First-principles data

1. LiTiRhPb (F-43m, no. 216): PBEsol (remark: without LO-TO splitting) ω_max(Γ) 387 cm⁻¹
2. LuSeF (P4/nmm, no. 129): r2SCAN (remark: without LO-TO splitting) ω_max(Γ) 324 cm⁻¹
3. SrScAgTe3 (Cmcm): MACE-MPA-0+D3(BJ) (machine-learned potential) (remark: without LO-TO splitting) ω_max(Γ) 195 cm⁻¹
4. Rb2Mg2PSb (P4mm): BLYP (remark: without LO-TO splitting) ω_max(Γ) 279 cm⁻¹
5. MgTe (R-3m), -2% uniaxial strain along [11-20]: r2SCAN+D3(BJ) (remark: without LO-TO splitting) ω_max(Γ) 266 cm⁻¹
6. Ba3Sr3Te2Se4 (C2): r2SCAN (remark: without LO-TO splitting) ω_max(Γ) 144 cm⁻¹
7. LiScAuTl (F-43m, no. 216): PBEsol (remark: without LO-TO splitting) ω_max(Γ) 329 cm⁻¹
8. TlAsS2 (R3m): LC-ωPBE+SOC (remark: without LO-TO splitting) ω_max(Γ) 324 cm⁻¹
9. LaLu3N2Se2F2 (Cm), +0.5% biaxial strain in the (010) plane: r2SCAN (remark: without LO-TO splitting) ω_max(Γ) 595 cm⁻¹
10. BaPdPbSi2 (I4mm, no. 107): SevenNet-l3i5 (machine-learned potential) (remark: without LO-TO splitting) ω_max(Γ) 280 cm⁻¹
11. TiNbMoCu (F-43m): r2SCAN (remark: without LO-TO splitting) ω_max(Γ) 237 cm⁻¹
12. Ga2GeS (I-42d, no. 122): PET-MAD-S 1.6 (machine-learned potential) (remark: without LO-TO splitting) ω_max(Γ) 303 cm⁻¹
13. Cu2GeS2Se (Imm2, no. 44), +1% biaxial strain in the (001) plane, other dimensions held: r2SCAN (remark: without LO-TO splitting) ω_max(Γ) 374 cm⁻¹
14. BaLa2Hg3 (P4/mmm, no. 123): HSEsol (remark: without LO-TO splitting) ω_max(Γ) 96 cm⁻¹
15. SrSnSSe (Pmm2, no. 25): PBEsol (remark: without LO-TO splitting) ω_max(Γ) 214 cm⁻¹
16. Zn2ScGa3O8 (R-3m, no. 166): SevenNet-0 (machine-learned potential) (remark: without LO-TO splitting) ω_max(Γ) 640 cm⁻¹
17. cassiterite (tin dioxide): PBEsol (remark: without LO-TO splitting) ω_max(Γ) 734 cm⁻¹ [measured: highest zone-centre phonon 779.5 cm⁻¹ (rutile, powder, 80 K, Raman spectroscopy)]
18. BaFe2PAs (I4mm, no. 107), +0.75% uniaxial strain along [100]: r2SCAN (remark: without LO-TO splitting) ω_max(Γ) 416 cm⁻¹
19. Tl2PBi (I-42d, no. 122): PBEsol (remark: without LO-TO splitting) ω_max(Γ) 266 cm⁻¹
20. δ-Pd2Al3, at 1.5 GPa: LDA (remark: without LO-TO splitting) ω_max(Γ) 350 cm⁻¹
21. CdZn4S3Te2 (R3m, no. 160), +1.5% biaxial strain in the (11-20) plane, other dimensions held: PET-OMAD-S (machine-learned potential) (remark: without LO-TO splitting) ω_max(Γ) 313 cm⁻¹
22. cadmium oxide (CdO) (P63mc, no. 186): r2SCAN (remark: without LO-TO splitting) ω_max(Γ) 464 cm⁻¹ [measured: CdO (rocksalt, Fm-3m): highest zone-centre phonon 262 cm⁻¹ (infrared measurements)]
23. PdCoIn2 (Fm-3m): MACE-MPA-0 (machine-learned potential) (remark: without LO-TO splitting) ω_max(Γ) 149 cm⁻¹
24. In2B6N5P3 (P3m1, no. 156): PBEsol (remark: without LO-TO splitting) ω_max(Γ) 1066 cm⁻¹
25. BaAu2Ga2 (I4/mmm, no. 139), +0.75% uniaxial strain along [001]: HSE12 (remark: without LO-TO splitting) ω_max(Γ) 162 cm⁻¹
26. Cd5SSeTe3 (R3m, no. 160), on the lattice of Hg5SSeTe3: PBEsol (remark: without LO-TO splitting) ω_max(Γ) 261 cm⁻¹
27. BaHgAsH (P4/nmm, no. 129), -0.5% biaxial strain in the (001) plane: r2SCAN (remark: without LO-TO splitting) ω_max(Γ) 774 cm⁻¹
28. LaLuScCd3 (I4/mmm, no. 139): PBEsol (remark: without LO-TO splitting) ω_max(Γ) 179 cm⁻¹
29. V5Au (Cmmm, no. 65): HSE06 (remark: without LO-TO splitting) ω_max(Γ) 320 cm⁻¹
30. Mg2ZnCdHf2O8 (Imm2, no. 44), on the lattice of Mg2ZnCdPt2O8: PBEsol (remark: without LO-TO splitting) ω_max(Γ) 719 cm⁻¹
31. CdZn3SeTe3 (R3m, no. 160): r2SCAN+D4 (remark: without LO-TO splitting) ω_max(Γ) 221 cm⁻¹
32. AlBNSb (Pmm2): LDA (remark: without LO-TO splitting) ω_max(Γ) 893 cm⁻¹